LDA run on aluminum antimonide in Cmcm, orthorhombic (remark: without LO-TO splitting) finished: maximum zone-center phonon frequency (no LO-TO splitting) = 249 1/cm; vs experiment: AlSb (F-43m): highest zone-centre phonon = 319 cm⁻¹ (infrared reststrahlen reflectivity)
SevenNet-l3i5 (machine-learned potential) run on Pt3NiTe4 in Fmmm, orthorhombic finished: shear modulus (VRH average) = 16.63 GPa, E_Hill = 46.40 GPa, isotropic Poisson ratio (VRH) = 0.395, polycrystalline longitudinal sound velocity = 3.235 km s⁻¹, v_t (polycrystal) = 1.345 km s⁻¹, θ_D from elastic constants = 152.8 K
PBEsol run on Cd5S2Se3 in I4/mmm finished: volume per atom = 21 Å^3/atom
r2SCAN run on Cu8Zr in I4/mmm, tetragonal finished: density of electronic states g(E) within roughly 0.2 eV on either side of the Fermi level = 0.585 states/eV per atom
MACE-MPA-0 (machine-learned potential) run on LuCsO2 in R-3m, rhombohedral finished: volume per atom = 18 Å^3/atom
CHGNet 0.3.0+D3(BJ) (machine-learned potential) run on aluminium telluride in I4_1md, tetragonal, ε_[110] = +1.2%, uniaxial finished: total energy per atom referenced to zero strain = 0.018 meV atom⁻¹, uniaxial tensile stress (negative in compression) = 0.052 GPa
PBEsol run on Be4KAs3 in P4/mmm, tetragonal finished: CBM effective mass = 0.39 m0
PBEsol run on VNb7 in P4/mmm finished: volume per atom = 17 Å^3/atom
rev-vdW-DF2 run on SnAl2CdO6 in P-3m1, trigonal (remark: without LO-TO splitting) finished: maximum zone-center phonon frequency (no LO-TO splitting) = 845 1/cm
PBEsol run on AlRh2Ti in Fm-3m, cubic, keeping the TiCo2Al lattice finished: density of electronic states g(E) within roughly 0.2 eV on either side of the Fermi level = 0.686 states/eV per atom, average electron speed at the Fermi level = 3.191 10⁵ m/s, shear modulus (VRH average) = 62.40 GPa, E_Hill = 177.8 GPa, single-crystal elastic constant C11 = 403.8 GPa, single-crystal elastic constant C12 = 385.7 GPa
PET-OMat-S (machine-learned potential) run on Al4CuCo3 in Pmmm, orthorhombic finished: volume per atom = 12 Å^3/atom
SevenNet-l3i5 (machine-learned potential) run on plutonium trihydride in P6_3/mmc, hexagonal finished: volume per atom = 10 Å^3/atom
PBEsol run on AgGaBa2O4 in P4/mmm, tetragonal finished: enthalpy of formation = -2.0 eV atom⁻¹
PBEsol run on In4CoNi7 in P-6m2, hexagonal finished: density of electronic states g(E) within roughly 0.4 eV on either side of the Fermi level = 0.958 states/eV per atom, spin polarization around the Fermi energy = -11.51 %, largest atomic spin magnetic moment = 0.590 Bohr magnetons
PET-OMat-S (machine-learned potential) run on LiCoC4O4 in I-4m2 finished: volume per atom = 14 Å^3/atom
r2SCAN+D3(BJ) run on C4H4TlI3N2 in P-1, +1.5% uniaxial strain along [010] finished: maximum distance from N to its first-shell neighbors = 1.334 Å